La2CuPd5Ni4 (space group Cmmm) was studied in MACE-MPA-0 (machine-learned potential), where its volume equals 17 Å³/atom.

As measured, CuInTe2 (I-42d) has a volume of 29.33 Å³/atom (diffraction). Within DFT-PBEsol, CuInTe2 (space group Pmn2_1) is found to have a volume of 30 Å³/atom.

InSeS (space group Cm) was studied in DFT (LDA), where its volume equals 23 Å³/atom.

Within optB88-vdW, NbPtPd4 (space group Cmmm) is found to have a volume of 16 Å³/atom.

Within PET-OMat-S (machine-learned potential), SnPb3Se2Te2 (space group Fmm2) is found to have a volume of 33 Å³/atom.

Within DFT-PBEsol, Cu4MnSe4 (space group I-42m) is found to have a volume of 19 Å³/atom.

Within DFT-PBEsol, SrCaSi2N2 (space group P2_1/m) is found to have a volume of 16 Å³/atom.

Cd3SnSe4 (space group I-42m) was studied in DFT-PBEsol, where its volume equals 30 Å³/atom.

CsVCl6 (space group C2/m) was studied in DFT-PBEsol, where its volume equals 29 Å³/atom.

Within DFT-r2SCAN, ZnO2 (space group Pa-3) is found to have a volume of 10 Å³/atom.

When CrB4 (Immm) is measured, the volume is 7.45 Å³/atom (diffraction). CrB4 (space group Immm) was studied in DFT-PBEsol, where its volume equals 7 Å³/atom.

Ta2O3 (space group R-3) was studied in SevenNet-l3i5+D3(BJ) (machine-learned potential), where its volume equals 14 Å³/atom.

Zr3Ti3CoSe2 (space group P-62m) was studied in vdW-DF3-opt1, where its volume equals 17 Å³/atom.

Cs8AgAuBr6 (space group Immm) was studied in DFT-r2SCAN, where its volume equals 50 Å³/atom.

Ba8AuIn2 (space group C2/m) was studied in r²SCAN+SOC, where its volume equals 45 Å³/atom.

Within CAM-B3LYP, CsI2 (space group C2/m) is found to have a volume of 62 Å³/atom.

CsCl-type PtAl was studied in EAM (force field), where its volume equals 15 Å³/atom.

CsRbV2N4 (space group F-43m) was studied in DFT-HSE06, where its volume equals 17 Å³/atom.

In the lab, TaSe2 (P63/mmc) shows a volume of 21.75 Å³/atom (diffraction). Within rev-vdW-DF2, TaSe2 (space group Cm) is found to have a volume of 22 Å³/atom.

Within DFT-HSE06, Mg3Au2Ge4 (space group C2/m) is found to have a volume of 19 Å³/atom.

BaCu2InS4 (space group I-42m) was studied in DFT-r2SCAN, where its volume equals 22 Å³/atom.

In3GaAs2P2 (space group Pmm2) was studied in DFT-PBEsol, where its volume equals 25 Å³/atom.

Within DFT-PBEsol, InGa4PN3Sb (space group Cm) is found to have a volume of 16 Å³/atom.

Within SevenNet-0 (machine-learned potential), SrMgLaIn (space group P4mm) is found to have a volume of 33 Å³/atom.

V2PdNi (space group Cmmm) was studied in r²SCAN+rVV10, where its volume equals 13 Å³/atom.

Within DFT-r2SCAN, TiNb2Mo3 (space group Cmm2) is found to have a volume of 17 Å³/atom.

Within PET-MAD-S 1.6 (machine-learned potential), BeHfSi (space group P63/mmc) is found to have a volume of 14 Å³/atom.

TiNb2Ga4 (space group I4/mmm) was studied in DFT-r2SCAN, where its volume equals 17 Å³/atom.

HfZrS2Te2 (space group C2/m) was studied in rev-vdW-DF2, where its volume equals 26 Å³/atom.

Within DFT (LDA), Na2NiSe2 (space group Cmc2_1) is found to have a volume of 20 Å³/atom.

Ti8Ta4Co3Ni (space group I4/mmm) was studied in MACE-MPA-0 (machine-learned potential), where its volume equals 15 Å³/atom.

Within PET-OMat-S (machine-learned potential), AuCu3Al2 (space group I4_1/amd) is found to have a volume of 14 Å³/atom.